DFT results

Ca4AuSnN2 in Amm2 by LDA -> cell volume per atom 20 Å3/atom
orthorhombic GeNiZr in Pnma by PET-OMat-S (machine-learned potential) -> cell volume per atom 16 Å3/atom
Te2Se in R3m by LDA -> cell volume per atom 28 Å3/atom
trigonal erbium oxyselenide in P-3m1 by MS-PBEl -> cell volume per atom 17 Å3/atom [measured: volume = 16.79 Å³/atom (diffraction)]
Li3PSSe3 in Cm by HSE06 -> cell volume per atom 22 Å3/atom
monoclinic ordered In0.2Al0.8As0.8Sb0.2 in Cm by r2SCAN -> cell volume per atom 25 Å3/atom
tetragonal Hf2Zn in I4/mmm by PET-OMat-S (machine-learned potential) -> cell volume per atom 20 Å3/atom
tetragonal Al2Ni3Ta in P4/mmm by PBEsol -> cell volume per atom 12 Å3/atom
monoclinic CuFe3Sb4Te4 in Pm by HISS (remark: not the ground state; doubtful) -> cell volume per atom 30 Å3/atom
monoclinic Cs4O4Rh in C2/m by r2SCAN -> cell volume per atom 25 Å3/atom
trigonal BaBi2Zn2 in P-3m1 by r2SCAN -> cell volume per atom 31 Å3/atom
trigonal Ga2O6ScY in P-3 by MACE-MPA-0 (machine-learned potential) -> cell volume per atom 12 Å3/atom
rhombohedral Ag3As2K3 in R-3m by PBEsol -> cell volume per atom 27 Å3/atom [measured: volume = 27.64 Å³/atom (diffraction)]
Si in P21/m by r2SCAN+rVV10 -> cell volume per atom 21 Å3/atom [measured: Si (Fd-3m): volume = 20.02 Å³/atom (298 K, diffraction)]
orthorhombic Al3As5B2 in Imm2 by PBEsol -> cell volume per atom 19 Å3/atom
monoclinic Ir2La4Rh in C2/m by r2SCAN -> cell volume per atom 29 Å3/atom
monoclinic Ag2Au6In in C2/m by SevenNet-l3i5 (machine-learned potential) -> cell volume per atom 18 Å3/atom
tetragonal Cd3Ga4PtSr2 in P-4m2 by PET-MAD-S 1.6 (machine-learned potential) -> cell volume per atom 22 Å3/atom
hexagonal Al3IrPd2Y3 in P-62m by PBEsol -> cell volume per atom 19 Å3/atom
monoclinic ordered In0.6Al0.1Ga0.3P in C2 by GFN1-xTB (tight binding) -> cell volume per atom 24 Å3/atom
rhombohedral Al4NiPtRu2 in R-3m by PBEsol -> cell volume per atom 13 Å3/atom
MgFe3O4 in Pm-3m by SevenNet-l3i5 (machine-learned potential) -> cell volume per atom 10 Å3/atom
tetragonal NbW in P4/nmm by MS0 -> cell volume per atom 17 Å3/atom
monoclinic LaNa2S3TeY in Pm by PBEsol -> cell volume per atom 26 Å3/atom